Calculated properties

Q: What does SevenNet-l3i5 (machine-learned potential) give for O3 Pb1 Ru1 S1 in Amm2, No. 38 (remark: without LO-TO splitting)?
A: The highest optical phonon frequency at Γ is 433 cm⁻¹.

Task: estimate the DFT-PBEsol result for SrZrO3 in Pnma (+0.75% uniaxial strain along [010]) (remark: doubtful).
Answer: mh* (harmonic average over directions) 4.548 m₀

Q: What does DFT-PBEsol give for As1 B4 P2 Sb1 in Pmm2, No. 25?
A: The ΔEf is -0.05 eV atom⁻¹.

Q: What does DFT-PBE give for C3 Ta2 Zr1 in C2/m, No. 12 (remark: doubtful: it includes the strain energy of another functional's geometry)?
A: The energy relative to the C2/m ordering with 50% unlike pairs is -12.88 meV per atom.

Q: What does HSE06@PBE give for Ba₂AlTaO₆ (barium aluminum tantalate) in P4/mmm, No. 123 (+1.8% shear, axes [100] and [001])?
A: The computed band gap Eg is 2.80 eV.

Q: What does DFT-PBEsol give for CrN (chromium(III) nitride) in I4/mmm, No. 139 (+2% uniaxial deformation along [001], cell otherwise fixed)?
A: The magnetization M is 0.00 μB per atom.

Experiment gives SrTiO3 (cubic perovskite, Pm-3m) a highest zone-centre phonon of 546 cm⁻¹ (earlier experimental reports).
Q: What does MACE-MPA-0+D3(BJ) (machine-learned potential) give for tetragonal strontium titanium trioxide in I4/mcm, No. 140 (remark: without LO-TO splitting)?
A: The highest optical phonon frequency at Γ is 825 cm⁻¹.

Q: What does SevenNet-l3i5 (machine-learned potential) give for cubic perovskite YAlO3 in Pm-3m?
A: The Voigt–Reuss–Hill shear modulus is 122.9 GPa, the VRH Young's modulus is 305.8 GPa, the C11 is 336.1 GPa, the C12 is 130.9 GPa, the C44 is 138.6 GPa and the νH is 0.244.